DFT results

TiW (Cmmm), +0.8% biaxial strain in the (010) plane / MACE-MPA-0 (machine-learned potential) (remark: without LO-TO splitting) / highest zone-center phonon frequency 214 cm⁻¹
ScLuBiAlO6 (R3), on the lattice of ScGaBiAlO6 / PBE (remark: without LO-TO splitting) / highest zone-center phonon frequency 746 cm⁻¹
B1 Sb1, two-dimensional crystal / PBE (remark: without LO-TO splitting) / highest zone-center phonon frequency 703 cm⁻¹
FeCo2Sn3 (Cmmm) / MACE-MPA-0 (machine-learned potential) (remark: without LO-TO splitting) / highest zone-center phonon frequency 233 cm⁻¹
Pd2 Si1 (P-62m) / PET-OMat-S (machine-learned potential) (remark: without LO-TO splitting) / highest zone-center phonon frequency 341 cm⁻¹
Al8 C3 Ge3 (C2/m) / PET-OMat-S (machine-learned potential) (remark: without LO-TO splitting) / highest zone-center phonon frequency 715 cm⁻¹
wurtzite CdO / PBE (remark: without LO-TO splitting) / highest zone-center phonon frequency 426 cm⁻¹ [experiment: CdO (rocksalt, Fm-3m): highest zone-centre phonon 262 cm⁻¹ (infrared measurements)]
H2 Ni1 O2 (P-3m1), +1.5% equibiaxial strain in (0001), other strain components zero / r2SCAN+rVV10 (remark: without LO-TO splitting) / highest zone-center phonon frequency 3747 cm⁻¹ [experiment: unstrained H2 Ni1 O2 (beta, brucite type, P-3m1): highest zone-centre phonon 3636 cm⁻¹ (powder, 300 K, FTIR transmission)]
Ba2 O6 Ti1 Zr1 (Fm-3m), (001) plane strained biaxially by +1% / rigid-ion Morse (force field) (remark: without LO-TO splitting) / highest zone-center phonon frequency 843 cm⁻¹
wurtzite SiGe (P63mc), uniaxially strained by -3.6% along [0001], zero transverse strain / r2SCAN (remark: without LO-TO splitting) / highest zone-center phonon frequency 435 cm⁻¹ [experiment: Si0.5Ge0.5 (diamond-type random alloy, Fd-3m): highest zone-centre phonon 490 cm⁻¹ (film, 300 K, Raman scattering)]
Sc2YGa3N6 (Pm) / MACE-MPA-0 (machine-learned potential) (remark: without LO-TO splitting) / highest zone-center phonon frequency 587 cm⁻¹
WCS (C2/m) / PET-MAD-S 1.6 (machine-learned potential) (remark: without LO-TO splitting) / highest zone-center phonon frequency 923 cm⁻¹
YSc2N3 (Immm) / PBEsol (remark: without LO-TO splitting) / highest zone-center phonon frequency 547 cm⁻¹
Al2 Ir1 (I4/mmm) / LDA (remark: without LO-TO splitting) / highest zone-center phonon frequency 453 cm⁻¹
Mo1 W1 (Cmmm) / PBEsol (remark: without LO-TO splitting) / highest zone-center phonon frequency 252 cm⁻¹
Co1 Fe1 Ni5 Pt1 (P4/mmm) / EAM (force field) (remark: without LO-TO splitting) / highest zone-center phonon frequency 308 cm⁻¹